A neutral Se-on-Ag antisite in chalcopyrite AgInSe2 in I-42d (32-atom cell) was studied in DFT (LDA), where its total spin moment ms of the cell equals 1.013 Bohr magnetons and its maximum spin magnetic moment on a single atom equals 0.539 Bohr magnetons.

Within DFT-PBEsol, the (112̄0) facet of Ba₂N in R3̄m (3.9 Å slab) is found to have a mean NN distance of 2.486 Å, a slab thickness between the outermost nuclei of 2.363 Å and a minimum atomic pair distance r_min of 2.486 Å.

The (010) surface of Ga3As2Sb in Imm2 (18.5 Å film) was studied in HSE06@PBE, where its IP equals 4.86 eV.

A Te_Sb center (site 3 of 6) in In₂GaAl₃Sb₆ in Cm (dopant: Te, 5.56%) was studied in DFT-r2SCAN, where its unit-cell parameter a equals 14.86 Å, its length of lattice vector b equals 4.458 Å, its unit-cell parameter c equals 12.65 Å, its average distance from the impurity site to the 4 nearest atoms equals 2.862 Å and its relative change in volume per atom equals 1.060 %.

Within rev-vdW-DF2, a two-dimensional (2D) nanosheet of 1T-PtSe₂ in P3̄m1 (4-layer slab) is found to have a mean NN distance of 2.530 Å, a vertical height h between the lowest and highest atoms of 17.94 Å and a mean interlayer d-spacing of 5.108 Å.

An O_C center (site 1 of 8) in Hf₂Ta₃Nb₃C₈ in Cm (dopant: O, 12.5%) was studied in DFT-PBE, where its electronic density of states near the Fermi level (within about 0.4 eV) equals 0.308 states/eV per atom.

Within PBE+D3(BJ), a two-dimensional (2D) nanosheet of InGaSe₂ in P3m1 (2-layer slab) is found to have an orientationally averaged effective hole mass (harmonic average) of 1.928 mₑ.

AgCuNiSn in Pmn2₁ was studied in DFT-PBE, where its electronic density of states near the Fermi level (within about 0.2 eV) equals 0.441 states/eV per atom.

A neutral Si vacancy in hexagonal Ta5Si3 in P63/mcm (32-atom cell, Ta-rich) was studied in DFT-r2SCAN, where its formation energy E_f equals 2.13 eV.

The (001) facet of Ta₂NbSi₆ in C222 (6.6 Å slab) was studied in DFT-PBEsol, where its electronic density of states near the Fermi level (within about 0.2 eV) equals 0.860 states/eV per atom.

Within DFT-PBE, the (110) facet of TiRu₂Al in P4/mmm (6.4 Å slab) is found to have an electronic density of states near the Fermi level (within about 0.2 eV) of 0.856 states/eV per atom.

Within DFT-PBEsol, the (100) facet of WMo₃N₂ in Imm2 (6.3 Å slab) is found to have an E_vac − EF of 4.06 eV.

Within WC, a Hf_Sc center in ScTiC₂ in R3̄m (dopant: Hf, 25%) is found to have an electronic density of states near the Fermi level (within about 0.4 eV) of 0.348 states/eV per atom.

The (110) surface of Ta2O5 in Cmmm (14.9 Å film) was studied in DFT-r2SCAN (remark: doubtful: it includes the strain energy of another functional's geometry), where its specific surface energy equals 0.79 J m-2.

A sheet of MoSSe in Cm (2 layers) was studied in HSE06@PBE, where its theoretical Eg (direct) equals 1.805 eV.

The (010) facet of AgPS₃ in C2/m (6.7 Å slab) was studied in LAK, where its IP equals 5.97 eV.

Within PBE0@PBE, the (010) surface of cotunnite-type CaH2 in Pnma (5.3 Å film) is found to have a theoretical Eg (direct) of 4.829 eV.

Within SevenNet-0 (machine-learned potential), a neutral Hᵢ center in CoNiSi₄ in P4/mmm (24 atoms per supercell, pure elements as reference) is found to have a formation energy E_f of 0.73 eV.

Within PET-MAD-S 1.6 (machine-learned potential), the (101̄0) facet of LiAgF₂ in R3̄m (5.1 Å slab) is found to have a specific surface energy of 0.46 J m-2.

A neutral O interstitial in zinc-blende ZnSe in F-43m (32-atom cell, Se-rich) was studied in MACE-MPA-0+D3(BJ) (machine-learned potential), where its formation energy E_f equals -0.06 eV.

Hf₂Ta₃ in C2/m was studied in MS2, where its electronic density of states near the Fermi level (within about 0.2 eV) equals 1.296 states/eV per atom.

Within DFT-PBE, AlBNP in P3m1 is found to have a unit-cell parameter a of 3.173 Å, a unit-cell parameter c of 5.331 Å, a mass density of 2.957 g/cm3, a mean NN distance of 1.777 Å and a mean separation ⟨d⟩ between aluminum and its 3 closest neighbors of 1.916 Å.

The (110) facet of L10 PdAu (8.0 Å slab) was studied in DFT-r2SCAN, where its E_vac − EF equals 5.31 eV.

Within DFT (LDA), the (110) facet of B2 RuSi (16.6 Å slab) (remark: doubtful) is found to have an electronic density of states near the Fermi level (within about 0.2 eV) of 0.318 states/eV per atom.

A neutral V_S center (next to 2 Pt and 1 S) in PtPdSe₂S₂ in P1̄ (24-atom supercell) was studied in rev-vdW-DF2, where its average outward relaxation of the first-neighbor shell around the defect equals 0.029 Å and its maximum host-atom displacement equals 0.541 Å.

The (001) facet of Hf₂TiC₃ in Immm (4.8 Å slab) was studied in DFT-PBE, where its E_vac − EF equals 3.45 eV.

A two-dimensional (2D) nanosheet of W₂S₃Se in Pm (2-layer slab) was studied in MACE-MPA-0+D3(BJ) (machine-learned potential), where its cleaving energy equals 0.52 J m-2.

P substituting for Te in TeSe5 in C2 (under +1.5% of biaxial strain in the (010) plane (on the ordered crystal's own axes), 1 in 6) was studied in DFT-PBEsol, where its unit-cell parameter a equals 12.83 Å, its length of lattice vector b equals 3.964 Å, its unit-cell parameter c equals 7.218 Å, its average distance from the impurity site to the 2 nearest atoms equals 2.387 Å and its relative change in volume per atom equals -0.778 %.

Within HSE06@PBE, the (010) facet of baddeleyite-type NbNO (10.0 Å slab) is found to have a theoretical band gap of 1.93 eV. In the lab, NbNO (P21/c) shows an optical gap of 2.1 eV (at an unstated temperature, on a film).

The (110) surface of rock-salt NaCl in Fm-3m (4.0 Å film) was studied in PBE+D4 (remark: doubtful: it includes the strain energy of another functional's geometry), where its specific surface energy equals 0.38 J m-2. In the lab, NaCl (Fm-3m) shows a surface energy of 0.3 J/m² (experimental).

Within DFT-PBE, YGa₂AlN₄ in Cmm2 is found to have a mass density of 4.998 g/cm3, a mean NN distance of 1.976 Å, a unit-cell parameter a of 6.753 Å, a length of lattice vector b of 13.26 Å, a unit-cell parameter c of 4.621 Å and a mean separation ⟨d⟩ between yttrium and its 4 closest neighbors of 2.214 Å.

Within DFT-PBEsol, Ti₆BSi₂ in P6̄2m is found to have an electronic density of states near the Fermi level (within about 0.4 eV) of 0.702 states/eV per atom.